Simulation summary

HgPbS₂ (P3m1); PW91; hole mass (harmonic mean over directions): 0.662 m_e
HFeSe₂ (Cmcm); WC; net magnetic moment: 0.24 μB per atom
Ni₄Sc₅Si₂P₄ (Immm); PBE; largest spin moment on one atom: 0.190 μB
Sn₂Ag₃Co₃ (Pmm2); PBE (remark: doubtful: the k-mesh, or the interpolation on it, may be too coarse); net magnetic moment: 0.58 μB per atom
Ti₃WN₄ (P3̄m1); PET-OMAD-S (machine-learned potential); bulk modulus: 284 GPa
RhCuAl (Imma), at 12 GPa; PBEsol; lattice constant a: 4.469 Å; lattice constant b: 5.337 Å; lattice constant c: 6.523 Å; density: 8.257 g/cm³; mean distance to the nearest neighbour: 2.437 Å; mean distance from the Rh site to its 6 nearest neighbours: 2.480 Å
Ga₂NSb (P4̄m2); LDA; mean Fermi velocity: 6.249 10⁵ m/s
WTiO₅ (Amm2); PBE (remark: doubtful: it includes the strain energy of another functional's geometry); formation energy: -2.43 eV per atom
MoTiN₂ (P6₃/mmc); PBE; density of states within about 0.4 eV of the Fermi level: 0.545 states/eV per atom
Pd₆ZnBBi (P6̄); PBEsol; density of states within about 0.2 eV of the Fermi level: 0.446 states/eV per atom
MgSiN2 (P3m1); PBEsol; calculated band gap: 1.48 eV [experiment: MgSiN2 (wurtzite-type superstructure, orthorhombic, Pna21): band gap = 5.6 eV (powder, X-ray absorption and emission spectroscopy)]
ordered Hf₀.₅Ti₀.₅Si (Pmc2₁), (001) plane strained biaxially by +1.5%; vdW-DF; density of states within about 0.4 eV of the Fermi level: 0.350 states/eV per atom
CuS (F-43m); rev-vdW-DF2; density of states within about 0.2 eV of the Fermi level: 0.831 states/eV per atom; mean Fermi velocity: 4.885 10⁵ m/s; energy relative to the P63/mmc structure: 15.79 meV/atom
AlGa₂Sc₃N₆ (Cm), with the lattice vectors of In₃Ga₂AlN₆; PBEsol; mean distance to the nearest neighbour: 1.995 Å; mean distance from the Sc site to its 4 nearest neighbours: 2.101 Å
NiPtMn₂ (P4/mmm); PBEsol (remark: not the ground state); volume: 13.1 Å³ per atom
SnBi₂SrO₆ (R32); PW91; hole mass (harmonic mean over directions): 0.326 m_e
CeOSe (F4̄3m), with the lattice vectors of CeOS; HSE06; calculated band gap: 2.23 eV
ordered Sr₀.₅Ca₀.₅O (R3̄m), at 4 GPa; PBEsol; bulk modulus: 125 GPa
GaBP₂ (P6̄m2); rev-vdW-DF2; lattice constant a: 3.617 Å; lattice constant c: 7.215 Å; density: 2.894 g/cm³; mean distance to the nearest neighbour: 2.088 Å
BaFe2HfO6 (R3), -3.6% biaxial strain in the (0001) plane, other dimensions held; PBEsol (remark: doubtful); mean electron effective mass: 5.00 electron masses
SnCaO₂ (P4mm); optB88-vdW (remark: doubtful: the cell is unstable against strain in DFT); elastic constant C11: 56.47 GPa; elastic constant C12: 77.23 GPa; elastic constant C13: 18.43 GPa; elastic constant C33: 21.27 GPa; elastic constant C44: 1.08 GPa
Bi₂CuMg₄Sb₃ (Pm); PET-OMAD-S (machine-learned potential); lowest optical phonon at the zone centre (negative if imaginary): 13.97 cm⁻¹
MgLiRbF₄ (P4/mmm); PBEsol; lattice constant a: 3.897 Å; lattice constant c: 6.858 Å; density: 3.073 g/cm³; mean distance to the nearest neighbour: 2.114 Å; shortest distance from Li to its first shell of neighbours: 1.948 Å; longest distance from Li to its first shell of neighbours: 1.948 Å
awaruite (FeNi₃); r2SCAN; bulk modulus: 210 GPa